Simulation summary

crystal & symmetry & system & method & remark & result & expt. \\
\hline
NbSe2Br2 & C2/m & - & SevenNet-l3i5+D3(BJ) (machine-learned potential) & - & volume 25.6 Å³/atom & volume 25.58 Å³/atom (293 K, diffraction) \\
4H-germanium & - & +0.75% biaxial strain in the (10-10) plane & PBEsol & without LO-TO splitting & top optical phonon 285 cm-1 & unstrained Ge (diamond type, Fd-3m): highest zone-centre phonon 301 cm⁻¹ (Raman scattering) \\
hexagonal ordered Na0.5Li0.5Te & P6_3/mmc & - & r2SCAN & - & density 4.122 g/cm³; mean distance to the nearest neighbour 2.997 Å; lattice constant a 4.832 Å; lattice constant c 11.36 Å; mean distance from the Te site to its first shell of neighbours 2.863 Å & - \\
orthorhombic ZrTa2 & Fmmm & - & r2SCAN+SOC & - & density of states at the Fermi level 1.447 states/eV per atom; mean Fermi velocity 4.021 10⁵ m/s & - \\
antifluorite Li2Te & Fm-3m & - & GW (G₀W₀@LDA) & - & calculated smallest direct gap 4.480 eV & - \\
cubic Li5Ta4O8 & F-43m & - & PW91 & doubtful: the cells may differ in a second way, such as a distortion that only some of them made, so their differences needn't come from the stated change & density of states within about 0.4 eV of the Fermi level 0.382 states/eV per atom & - \\
Ba2Ag2PSb & P-6m2 & on the lattice of Ba2Ag2PAs & SevenNet-0 (machine-learned potential) & - & shear modulus (Hill average) 20.65 GPa; Young's modulus (Hill average) 56.00 GPa; elastic constant C11 108.6 GPa; elastic constant C12 70.55 GPa; elastic constant C13 43.95 GPa; elastic constant C33 74.05 GPa & - \\
rhombohedral ordered In0.5Al1.5O3 & R3 & - & PBEsol & without LO-TO splitting & top optical phonon 702 cm-1 & - \\
Ta3VO10 & Pm & - & HSE06 & - & calculated smallest direct gap 2.678 eV & - \\
Ba2ZrSnO6 & I4/m & on the lattice of Sr2ZrSnO6 & HSE06@PBE & - & calculated smallest direct gap 6.534 eV & unstrained BaZr0.5Sn0.5O3 (alloy, Pm-3m): band gap 4.2 eV (UV-vis diffuse reflectance at room temperature) \\
rhombohedral ordered In0.5Ga0.5P & R-3m & - & PET-OMAD-S (machine-learned potential) & - & energy of formation -0.04 eV/atom & - \\
W2Mo2S7Se & Pm & -1% uniaxial strain along [010] & HSE06@PBE & - & calculated smallest direct gap 1.798 eV & - \\
Ca4VO6 & R-3c & - & r2SCAN & - & largest spin moment on one atom 0.920 μB & - \\
tetragonal tungsten disilicide & - & -1% uniaxial strain along [100] & MACE-MPA-0 (machine-learned potential) & without LO-TO splitting & top optical phonon 410 cm-1 & WSi2 (I4/mmm): highest zone-centre phonon 450 cm⁻¹ (film, Raman scattering) \\
Zr7NbC4 & R3m & - & SevenNet-l3i5 (machine-learned potential) & - & shear modulus (Hill average) 44.69 GPa; Young's modulus (Hill average) 119.2 GPa; elastic constant C11 191.8 GPa; elastic constant C12 90.68 GPa; elastic constant C13 78.82 GPa; elastic constant C33 199.7 GPa & - \\
Sn4S7Te & R3m & +1% biaxial strain in the (0001) plane & HSE06 & - & calculated band gap 0.97 eV & - \\
trigonal La2ScTl9 & P-3m1 & - & LDA & - & density of states within about 0.4 eV of the Fermi level 0.534 states/eV per atom & - \\
tetragonal ordered In0.5Al0.5N & P4/mmm & - & PBE & - & bulk modulus 192 GPa & - \\
trigonal germanium carbide & P3m1 & - & optB88-vdW & - & calculated band gap 1.94 eV & - \\
tetragonal PbHgSSe & P4/mmm & - & PBEsol & - & density 8.863 g/cm³; mean distance to the nearest neighbour 2.873 Å; lattice constant a 4.062 Å; lattice constant c 5.890 Å; mean distance from the Hg site to its 6 nearest neighbours 2.897 Å & - \\
orthorhombic ordered Cd0.25Zn0.75S0.25Te0.75 & Pmm2 & - & r2SCAN+rVV10 & - & calculated smallest direct gap 0.974 eV & - \\
trigonal Ge2SbInSe5 & P3m1 & - & r2SCAN+rVV10+SOC & doubtful: it includes the strain energy of another functional's geometry & energy of formation -0.31 eV/atom & - \\
trigonal Sc2Ge2Te5 & P-3m1 & +2% biaxial strain in the (0001) plane, other dimensions held & rev-vdW-DF2 & - & energy relative to the unstrained cell 6.652 meV/atom; mean in-plane stress, positive in tension 1.817 GPa & - \\
Cu6PAs & P4/mmm & - & PET-OMAD-S (machine-learned potential) & - & bulk modulus 137 GPa & - \\
rhombohedral W2CSi & R-3m & - & PBEsol & - & energy of formation 0.04 eV/atom & - \\
trigonal Hg6SeTe5 & P3m1 & +2.4% shear strain between [1-100] and [0001] & PET-OMat-S (machine-learned potential) & - & energy relative to the unstrained cell 0.801 meV/atom; shear stress 0.307 GPa & - \\
trigonal ordered NbSe1.5Te0.5 & P3m1 & - & PBE & - & calculated band gap 0.00 eV & - \\
monoclinic ordered WS0.25Se1.75 & Pm & +2.4% shear strain between [010] and [001] & HSE06@PBE & - & calculated band gap 1.26 eV & - \\
orthorhombic MgZn2O3 & Imm2 & +2% uniaxial strain along [010] & PBE & - & volume 12.4 Å³/atom & - \\
orthorhombic TaWN2 & Pmm2 & -1.5% biaxial strain in the (001) plane & r2SCAN & - & density of states within about 0.4 eV of the Fermi level 0.379 states/eV per atom; energy relative to the unstrained cell 12.48 meV/atom; mean in-plane stress, positive in tension -12.84 GPa & - \\
trigonal ordered In0.25Ga0.125Al0.625N & P3m1 & +1.6% biaxial strain in the (0001) plane & HSE06@PBE & - & calculated smallest direct gap 2.069 eV & - \\
CsCu2Br3 & Cmcm & on the lattice of CsCu2I3 & HSE06 & - & calculated band gap 2.97 eV & unstrained CsCu2Br3 (Cmcm): optical gap 3.89 eV (powder, photoluminescence excitation peak at room temperature) \\